We ran DFT (PBEsol) on LiInRuH6 (space group P312) and found that its mean atomic volume is 9.7 Å³ per atom.

We ran r2SCAN meta-GGA on NbScMg2O6 (space group C2/m) and found that its mean atomic volume is 11.2 Å³ per atom.

When dihafnium nitride (space group P-3m1) is calculated with DFT (PBEsol), the mean atomic volume is 15.2 Å³ per atom.

We ran vdW-DF-C09 on ordered SnS0.25Se0.75 (space group R-3m) (-3.6% [1-100] uniaxial strain) and found that its mean atomic volume is 26.3 Å³ per atom.

When ordered HfTa0.5Nb0.5C2 (space group Pmm2) is calculated with r2SCAN meta-GGA, the mean atomic volume is 11.8 Å³ per atom.

We ran HSE12s on Ga4NPAs2 (space group P-42m) and found that its mean atomic volume is 18.8 Å³ per atom.

When Sn4PtPd (space group P4/mmm) is calculated with r2SCAN meta-GGA, the mean atomic volume is 22.8 Å³ per atom.

When TlNaCdSnS4 (space group I-4) is calculated with vdW-DF-cx (remark: doubtful: it relaxed to a cell whose proportions differ from the given one's by over 8%), the mean atomic volume is 26.1 Å³ per atom.

We ran HSE06 hybrid DFT on PtCa4 (space group Pm-3m) and found that its mean atomic volume is 36.9 Å³ per atom.

When Ti3NbSi4 (space group Pm) is calculated with HSE06 hybrid DFT, the mean atomic volume is 14.7 Å³ per atom.

We ran DFT-LDA on HfRhAu2 (space group P4/mmm) and found that its mean atomic volume is 16.4 Å³ per atom.

We ran DFT (PBEsol) on Hf2Ge (space group I4/mcm) (+3% uniaxial strain along [100]) and found that its mean atomic volume is 19.1 Å³ per atom.

When Zn2Hg4S3Se3 (space group P3m1) ((0001) plane strained biaxially by -0.75%) is calculated with DFT (PBEsol), the mean atomic volume is 24.6 Å³ per atom.

We ran r2SCAN meta-GGA on CuLi4NCl2 (space group Immm) and found that its mean atomic volume is 15.6 Å³ per atom.

We ran r2SCAN+rVV10 on Bi2In2STe5 (space group R3m) and found that its mean atomic volume is 31.7 Å³ per atom.

We ran HSE06 hybrid DFT on Sn2Ni3Cu3 (space group Fmmm) and found that its mean atomic volume is 13.4 Å³ per atom.

As measured, ScN (Fm-3m) has a volume of 11.46 Å³/atom (diffraction). When rocksalt scandium nitride is calculated with r2SCAN meta-GGA, the mean atomic volume is 11.4 Å³ per atom.

We ran r2SCAN meta-GGA on Al4TaZr (space group F-43m) and found that its mean atomic volume is 16.5 Å³ per atom.

We ran SCAN+rVV10 on C2ClNO (space group P-1) (at a pressure of 6 GPa) and found that its mean atomic volume is 12.7 Å³ per atom.

We ran r2SCAN meta-GGA on CuRhZrSc (space group F-43m) and found that its mean atomic volume is 17.2 Å³ per atom.

We ran r2SCAN meta-GGA on ordered Mo0.5W0.5Ge2 (space group Cmmm) and found that its mean atomic volume is 15.1 Å³ per atom.

When WPtNi (space group P4/nmm) is calculated with r2SCAN meta-GGA, the mean atomic volume is 14.0 Å³ per atom.

When ordered Cd0.2Hg0.6Zn0.2Se (space group Imm2) (at a pressure of 8 GPa) is calculated with PET-OMAD-S (machine-learned potential), the mean atomic volume is 24.3 Å³ per atom.

When ordered AgBr0.75I0.25 (space group Pm-3m) is calculated with PBE0, the mean atomic volume is 25.9 Å³ per atom.

We ran HSE06 hybrid DFT on SnZrHf (space group P4/nmm) and found that its mean atomic volume is 22.7 Å³ per atom.

We ran rSCAN on PtGaGe (space group F-43m) and found that its mean atomic volume is 17.7 Å³ per atom.

We ran rVV10 on ordered Hf0.5Zr0.5SeTe (space group Cm) ((100) plane strained biaxially by +1.5%) and found that its mean atomic volume is 29.3 Å³ per atom.

When O3-NaCoO2 (space group R-3m) (+1% biaxial strain in the (0001) plane) is calculated with PET-MAD-S 1.6+D3(BJ) (machine-learned potential), the mean atomic volume is 9.3 Å³ per atom.

We ran r2SCAN meta-GGA on GaP2 (space group Pa-3) and found that its mean atomic volume is 17.9 Å³ per atom.

When Cu3Al (space group P4/mmm) is calculated with r2SCAN meta-GGA, the mean atomic volume is 12.1 Å³ per atom.

When ordered Rb0.5K1.5In2PbSn (space group I4mm) is calculated with DFT (PBEsol), the mean atomic volume is 33.9 Å³ per atom.

When Li3Pb (Fm-3m) at ambient pressure is measured, the volume is 18.69 Å³/atom (diffraction). When Li3Pb (space group Fm-3m) (at 3 GPa) is calculated with r2SCAN meta-GGA, the mean atomic volume is 16.9 Å³ per atom.